We ran DFT (r2SCAN) on Mn₉Au₂Al₅ in P4mm, #99 and found that its shear modulus is 54 GPa and its Young's modulus is 129 GPa.
When Hf₁₂N₁₃ in I4/m, #87 is calculated with DFT (r2SCAN), the shear modulus is 172 GPa and the Young's modulus is 423 GPa.
When La2BiO2 in I4/mmm is calculated with r2SCAN+rVV10, the shear modulus is 34 GPa and the Young's modulus is 87 GPa.
We ran DFT (r2SCAN) on Zr₂CoGa₈ in P4/mmm, #123 and found that its shear modulus is 51 GPa and its Young's modulus is 133 GPa.
When TaNClF in C2/m, #12 is calculated with r2SCAN+rVV10, the shear modulus is 16 GPa and the Young's modulus is 39 GPa.
When ZnBeF₄ in I4₁/amd, #141 is calculated with DFT (r2SCAN), the shear modulus is 39 GPa and the Young's modulus is 105 GPa.
We ran DFT (r2SCAN) on Hf₂Ti₄N₅ in C2/m, #12 and found that its shear modulus is 147 GPa and its Young's modulus is 364 GPa.
When As₂O₅ in C2/c, #15 is calculated with DFT (r2SCAN), the shear modulus is 63 GPa and the Young's modulus is 159 GPa.
We ran DFT (LDA) on YTh5 in P-3m1 and found that its shear modulus is 42 GPa and its Young's modulus is 103 GPa.
When Mg₈Hg₇TcSe₈S₈ in R3m, #160 is calculated with r2SCAN+rVV10, the shear modulus is 15 GPa and the Young's modulus is 40 GPa.
When PdTi₃₉N₄₀ in I4, #79 is calculated with DFT (r2SCAN), the shear modulus is 184 GPa and the Young's modulus is 454 GPa.
We ran DFT (r2SCAN) on BaAuSb in P6₃/mmc, #194 and found that its shear modulus is 30 GPa and its Young's modulus is 74 GPa.
We ran r2SCAN+rVV10 on CsTa₄Ni₂₀Cu₄Te₄ in P4/mmm, #123 and found that its shear modulus is 38 GPa and its Young's modulus is 94 GPa.
We ran r2SCAN+rVV10 on KYHgTe3 in Cmcm and found that its shear modulus is 12 GPa and its Young's modulus is 32 GPa.
We ran DFT (PBEsol) on AlNbTe2 in P-3m1 and found that its shear modulus is 43 GPa and its Young's modulus is 102 GPa.
When Sc3Ta3Ru8Sn2 in Pm-3m is calculated with r2SCAN+rVV10, the shear modulus is 119 GPa and the Young's modulus is 303 GPa.
We ran DFT (r2SCAN) on Zr₃Ge₂ in P4/mbm, #127 and found that its shear modulus is 86 GPa and its Young's modulus is 211 GPa.
We ran DFT (r2SCAN) on LiCdInI₄ in Pnma, #62 and found that its shear modulus is 7 GPa and its Young's modulus is 17 GPa.
When NaBeN in P6₃/mmc, #194 is calculated with DFT (r2SCAN), the shear modulus is 87 GPa and the Young's modulus is 204 GPa.
When BaMgO₂ in P3₁21, #152 is calculated with r2SCAN+rVV10, the shear modulus is 43 GPa and the Young's modulus is 111 GPa.
When CoNi in P-6m2, #187 is calculated with DFT (r2SCAN), the shear modulus is 100 GPa and the Young's modulus is 262 GPa. In the lab, CoNi (fcc, Fm-3m) shows a shear modulus of 69.6 GPa and a Young's modulus of 183.4 GPa (tensile test).
When Y₃InAs₂Te₂ in P3m1, #156 is calculated with DFT (r2SCAN), the shear modulus is 31 GPa and the Young's modulus is 77 GPa.
When Sr₂BiO₄ in Pbam, #55 is calculated with r2SCAN+rVV10, the shear modulus is 49 GPa and the Young's modulus is 127 GPa.
We ran DFT (r2SCAN) on MgSiN₂ in R-3m, #166 and found that its shear modulus is 207 GPa and its Young's modulus is 484 GPa. Experiment gives MgSiN2 (Pna21) a shear modulus of 113 GPa (powder) and a Young's modulus of 281 GPa (ceramic).